Calculated properties

compound; symmetry; case; measured; theory; remark; result
monoclinic In3GaAl4As8; Cm, #8; boron dopant on an indium site (BIn) (site 3 of 3), substituted fraction x = 1/6; -; DFT-HSE06; -; "theoretical widest band gap in the vicinity of the Fermi level 1.354 eV; theoretical HOMO-LUMO energy gap ΔE_HL 1.354 eV"
rhombohedral CdCoC2O6; R-3, #148; sulfur dopant on an oxygen site (SO), substituted fraction x = 1/24; -; HISS; -; "theoretical widest band gap in the vicinity of the Fermi level 5.047 eV; theoretical HOMO-LUMO energy gap ΔE_HL 5.047 eV; total magnetization of the cell 12 μB; maximum local spin moment 2.750 μB"
B20 RuGe; -; osmium dopant on a ruthenium site (OsRu), substituted fraction x = 1/16; undoped RuGe (B20 cubic, P213): band gap = 0.15 eV (ceramic, electrical resistivity); DFT-HSE06; -; "theoretical widest band gap in the vicinity of the Fermi level 0.628 eV; theoretical HOMO-LUMO energy gap ΔE_HL 0.628 eV"
HfGaF5; C2/c; Nb substituting for Hf, 1 in 4; -; DD-RSH-CAM; doubtful; theoretical widest band gap in the vicinity of the Fermi level 5.841 eV
cubic barium silicide; -; cerium dopant on a barium site (CeBa), substituted fraction x = 1/8; undoped BaSi2 (orthorhombic): band gap = 1.3 eV (polycrystal, resistivity vs temperature); DFT-HSE06; -; "theoretical widest band gap in the vicinity of the Fermi level 0.269 eV; theoretical HOMO-LUMO energy gap ΔE_HL 0.000 eV; maximum local spin moment 1.063 μB"
triclinic RbBr4; P1, #1; barium dopant on a rubidium site (BaRb) (9-fold site), substituted fraction x = 1/6; -; B1WC; doubtful; theoretical widest band gap in the vicinity of the Fermi level 1.147 eV
scheelite-type BaMoO4; I41/a; -; optical gap = 4.5 eV (scheelite, powder, ball-milled 5 h at 500 rpm, crystallite size 24 nm, UV-Vis absorption); mTASK; -; "theoretical widest band gap in the vicinity of the Fermi level 5.273 eV; theoretical HOMO-LUMO energy gap ΔE_HL 5.273 eV"
rhombohedral Tl2ZrBr6; R-3, #148; niobium dopant on a zirconium site (NbZr), substituted fraction x = 1/4; -; DFT (LDA); -; "theoretical widest band gap in the vicinity of the Fermi level 1.658 eV; theoretical HOMO-LUMO energy gap ΔE_HL 0.000 eV"
ZrS2Br2; -; neutral sulfur on the bromine site (SBr) in a sheet, simulation box of 30 atoms; -; DFT-HSE06; -; "theoretical widest band gap in the vicinity of the Fermi level 1.252 eV; theoretical HOMO-LUMO energy gap ΔE_HL 1.182 eV; total magnetization of the cell 1 μB; maximum local spin moment 0.183 μB"
Hf2PtS6; P-3m1; neutral Hf-on-Pt antisite, 36-atom cell; -; DSH; -; "theoretical widest band gap in the vicinity of the Fermi level 1.512 eV; theoretical HOMO-LUMO energy gap ΔE_HL 1.512 eV"
monoclinic NiC2N2S2; C2/m, #12; -; band gap = 2.5 eV (powder, diffuse reflectance), ordered moment = 1.75 μB (for Ni, 1.5 K, neutron powder diffraction); DFT-HSE06; -; "theoretical widest band gap in the vicinity of the Fermi level 2.806 eV; theoretical HOMO-LUMO energy gap ΔE_HL 2.806 eV; maximum local spin moment 1.602 μB"
PdTeI2; -; sulfur dopant on an iodine site (SI) (2-fold site) in a sheet, 12.5% S doping; -; DFT-HSE06; -; "theoretical widest band gap in the vicinity of the Fermi level 0.564 eV; theoretical HOMO-LUMO energy gap ΔE_HL 0.000 eV"
In2Ga3P4As; Imm2; neutral P vacancy (site 2 of 4), 30-atom cell; -; DFT-HSE06; -; "theoretical widest band gap in the vicinity of the Fermi level 0.567 eV; theoretical HOMO-LUMO energy gap ΔE_HL 0.000 eV"
tetragonal bismuth oxyselenide; I4/mmm, #139; -; -; DFT-HSE06; -; "theoretical widest band gap in the vicinity of the Fermi level 1.123 eV; theoretical HOMO-LUMO energy gap ΔE_HL 1.123 eV"
cubic YRhZn4; F-43m, #216; scandium dopant on an yttrium site (ScY), substituted fraction x = 1/4; -; DFT-r2SCAN; -; "theoretical widest band gap in the vicinity of the Fermi level 0.235 eV; theoretical HOMO-LUMO energy gap ΔE_HL 0.235 eV"
Mg3Zn4S2Se5; R3m; neutral Mg vacancy (next to 3 S and 1 Se), 42-atom cell; -; r2SCAN+D3(BJ)-ATM; doubtful: the moment doesn't fit the electron count, so bands are partly filled on this k-mesh; "theoretical widest band gap in the vicinity of the Fermi level 2.107 eV; theoretical HOMO-LUMO energy gap ΔE_HL 0.000 eV"
trigonal Ti2SnO6; P-31m, #162; zirconium dopant on a titanium site (ZrTi), substituted fraction x = 1/6; -; GW (G0W0@HSE06); -; "theoretical widest band gap in the vicinity of the Fermi level 3.877 eV; theoretical HOMO-LUMO energy gap ΔE_HL 3.877 eV"
GeSi4O10; F222; neutral Ge-on-Si antisite, 30-atom cell; -; PBEsol+D3(BJ); -; "theoretical widest band gap in the vicinity of the Fermi level 5.288 eV; theoretical HOMO-LUMO energy gap ΔE_HL 5.288 eV"
orthorhombic Ba2Ta2O7; Cmcm, #63; strontium dopant on a barium site (SrBa) (12-fold site), substituted fraction x = 1/8; -; DFT-HSE06; -; "theoretical widest band gap in the vicinity of the Fermi level 4.396 eV; theoretical HOMO-LUMO energy gap ΔE_HL 4.396 eV"
triclinic HSbS2; P-1, #2; -; -; HSE06+D3(BJ); -; "theoretical widest band gap in the vicinity of the Fermi level 1.934 eV; theoretical HOMO-LUMO energy gap ΔE_HL 1.934 eV"
ilmenite-type zinc metagermanate; R-3, #148; -; -; DFT-HSE06; -; "theoretical widest band gap in the vicinity of the Fermi level 4.364 eV; theoretical HOMO-LUMO energy gap ΔE_HL 4.364 eV"
monoclinic Ga7P2As5; Cm, #8; neutral arsenic monovacancy (VAs) (site 5 of 5), simulation box of 28 atoms; -; DFT-HSE06; -; "theoretical widest band gap in the vicinity of the Fermi level 0.721 eV; theoretical HOMO-LUMO energy gap ΔE_HL 0.000 eV"
orthorhombic CsTe; Pbam, #55; barium dopant on a cesium site (BaCs), 25% Ba doping; -; B1WC; -; "theoretical widest band gap in the vicinity of the Fermi level 0.917 eV; theoretical HOMO-LUMO energy gap ΔE_HL 0.917 eV; total magnetization of the cell 1 μB; maximum local spin moment 0.308 μB"
monoclinic barium pentatitanate; P21/c, #14; -; -; DFT-r2SCAN; -; "theoretical widest band gap in the vicinity of the Fermi level 3.135 eV; theoretical HOMO-LUMO energy gap ΔE_HL 3.135 eV"